First-principles data

orthorhombic Eu3VO6 [Cmc21, No. 36] was studied in r2SCAN, where its first-neighbor distance r(V–O) equals 1.73 angstrom and its first-neighbor distance r(Eu–O) equals 2.24 angstrom.

Within r2SCAN, hexagonal Y3Rh9Sn3As2 [P-62m, No. 189] (remark: metallic, and in good metals electrons carry most of the heat) is found to have a Pugh's ratio B/G of 2.39, a vl of 5.14 km s⁻¹, a transverse sound velocity of 2.66 km s⁻¹, a mean acoustic wave velocity of 2.98 km s⁻¹, a Debye temperature (ΘD) of 343 K and a glass limit of κ_lat of 0.87 W/(m K).

Within r2SCAN, Ba3SrTe2O9 [P-3m1] is found to have an electronic density of states N(EF) with SO coupling of 0.01 per eV per atom.

trigonal LaScZn2Ga2 [P-3m1, No. 164] was studied in r2SCAN, where its elastic modulus c11 equals 174 GPa, its elastic modulus c12 equals 40.6 GPa, its elastic modulus c13 equals 42.9 GPa, its elastic modulus c33 equals 120 GPa, its elastic modulus c44 equals 59.9 GPa and its elastic modulus c14 equals 7.6 GPa.

triclinic AgPH2Se4 [P1, No. 1] was studied in r2SCAN, where its E_f equals -0.06 eV atom⁻¹.

monoclinic Na2Ca3Si3O10 [C2/c, No. 15] was studied in r2SCAN, where its principal EFG component Vzz at the Na site equals 1.26 ×10²¹ V/m², its ηQ(Na) equals 0.87, its Na NQCC (absolute value) equals 3.16 MHz and its max. NQR freq. (Na) equals 1.77 MHz.

monoclinic Ag2TeS [C2, No. 5] was studied in r2SCAN, where its average volume per atom equals 23.3 Å3/atom.

Within r2SCAN, tetragonal palladium (Pd) [I4/mmm, No. 139] is found to have a mean atoms-in-molecules (AIM) charge on Pd of 0.00 e.

hexagonal LiTlCrO4 [P63, No. 173] was studied in HSE06, where its theoretical electronic band gap equals 3.73 eV.

Within r2SCAN, tetragonal Fe2GaSi [P4/mmm, No. 123] is found to have a principal EFG component Vzz at the Fe site of 0.80 ×10²¹ V/m², a ηQ(Fe) of 0.00, a principal EFG component Vzz at the Ga site of 1.13 ×10²¹ V/m², a ηQ(Ga) of 0.00, a Ga NQCC (absolute value) of 4.69 MHz and a max. NQR freq. (Ga) of 2.34 MHz.

Within r²SCAN with spin–orbit coupling, monoclinic C11H14BrKN4O2Pt [C2/m, No. 12] is found to have a SOC-induced valence-band spin splitting of 0.00 meV, a valence-band spin-splitting strength αv of 0.00 eV Å, a CB spin splitting of 0.00 meV and a spin-splitting coefficient αCB of 0.00 eV Å.

V3SeCl7 [Cm] was studied in r²SCAN+U+rVV10, where its first-neighbor distance r(V–Cl) equals 2.37 angstrom and its first-neighbor distance r(V–Se) equals 2.46 angstrom.

orthorhombic Na3POSe3 [Cmc21, No. 36] was studied in r2SCAN, where its electron band mass equals 0.46 m_e.

monoclinic K2MoBr4Cl2 [C2/m, No. 12] was studied in r²SCAN+U+rVV10 shifted to the HSE06 gap, where its theoretical blueshift of the absorption onset from the bandgap equals 0.39 eV, its E_onset (direct absorption, α = 10/μm) equals 2.19 eV, its coefficient of direct absorption for 589 nm light equals 4.7 per μm and its η_max of an ideal 0.5 μm thick solar cell (direct transitions only) equals 19.4 %.

orthorhombic CsYZnTe2Se [Cmcm, No. 63] was studied in HSE06, where its theoretical minimum direct band gap equals 2.12 eV, its theoretical band gap including spin-orbit coupling equals 1.93 eV and its theoretical smallest direct gap including spin–orbit coupling (SOC) equals 1.93 eV.

tetragonal Cs2AsOF5 [I4mm, No. 107] was studied in HSE06, where its theoretical minimum direct band gap equals 5.48 eV and its theoretical band gap including spin-orbit coupling equals 5.42 eV.

monoclinic Tl2Sr(TeO3)2 [C2/m, No. 12] was studied in r²SCAN+rVV10, where its average volume per atom equals 19.9 Å3/atom.

Within r2SCAN, PdPt2Cu2 [Cmmm] is found to have an ε″ (interband, 0.5 eV) of 94, an ε″ (interband, 0.75 eV) of 63, an ε″ (interband, 1 eV) of 45, an ε″ (interband, 1.25 eV) of 33, an ε″ (interband, 1.5 eV) of 25 and an ε″ (interband, 2 eV) of 17.

Within r2SCAN, tetragonal silver tin diselenide (AgSnSe2) [P4/mmm, No. 123] is found to have an ε″ (interband, 3 eV) of 11 and an ε″ (interband, 5 eV) of 7.7.

monoclinic Cs2PbCd2Te4 [C2/m, No. 12] was studied in HSE06, where its theoretical minimum direct band gap equals 2.12 eV, its theoretical band gap including spin-orbit coupling equals 1.60 eV and its theoretical smallest direct gap including spin–orbit coupling (SOC) equals 1.78 eV.

triclinic Pb2V3O9 [P1, No. 1] was studied in r²SCAN+U, where its average volume per atom equals 13.6 Å3/atom. As measured, it has a volume of 13.55 Å³/atom (293 K, diffraction).

cubic TiRuRhGa [F-43m, No. 216] was studied in HSE06, where its theoretical electronic band gap equals 0.11 eV.

orthorhombic WPd4Ag [Pmmm, No. 47] was studied in r2SCAN, where its ρλ figure of merit along the worst transport axis equals 19.4 ×10⁻¹⁶ Ω m².

monoclinic Rb2PuO3 [C2/m, No. 12] was studied in HSE06, where its theoretical electronic band gap equals 2.82 eV.

Y3Bi2As [I4/mmm] was studied in r²SCAN+rVV10, where its electronic density of states N(EF) with SO coupling equals 0.13 per eV per atom.

tetragonal La2TiPt4Sn3 [P-4m2, No. 115] was studied in r2SCAN, where its Pt 5d orbital occupancy per atom equals 9.0, its barycentre of the filled part of the Pt 5d band referenced to the Fermi energy equals -3.62 eV, its Sn 5s orbital occupancy per atom equals 1.4, its barycentre of the filled part of the Sn 5s band referenced to the Fermi energy equals -8.10 eV, its Sn 5p orbital occupancy per atom equals 2.8 and its barycentre of the filled part of the Sn 5p band referenced to the Fermi energy equals -3.34 eV.

tetragonal TbIr2Ge2 [P4/nmm, No. 129] was studied in r2SCAN, where its first-neighbor distance r(Ir–Ge) equals 2.40 angstrom and its first-neighbor distance r(Tb–Ir) equals 3.20 angstrom.

Within r2SCAN, monoclinic Ba2Zn6GaAl [C2/m, No. 12] is found to have a principal EFG component Vzz at the Ba site of -6.68 ×10²¹ V/m², a ηQ(Ba) of 0.39, a Ba NQCC (absolute value) of 38.1 MHz, a max. NQR freq. (Ba) of 19.6 MHz, a principal EFG component Vzz at the Ga site of 3.79 ×10²¹ V/m² and a ηQ(Ga) of 0.57.

Within r²SCAN+U, rhombohedral Co5RhO8 [R-3m, No. 166] is found to have a magnetization M of 0.00 Bohr magnetons per atom.

EuPdPb2 [Cmcm] was studied in r2SCAN, where its first-neighbor distance r(Pd–Pb) equals 2.87 angstrom and its first-neighbor distance r(Eu–Pd) equals 3.17 angstrom.

Within r2SCAN, tetragonal ScTiSb [I4/mmm, No. 139] is found to have a minimum Ti–Ti interatomic distance of 2.89 angstrom, a first-neighbor distance r(Ti–Sb) of 2.90 angstrom and a first-neighbor distance r(Sc–Sb) of 2.94 angstrom.

Within r²SCAN shifted to the HSE06 gap with spin–orbit coupling, trigonal BiZrTaO6 [P-31c, No. 163] is found to have a refractive index perpendicular to the c axis at 589 nm of 2.38 and a RI at 589 nm (along c) of 2.32.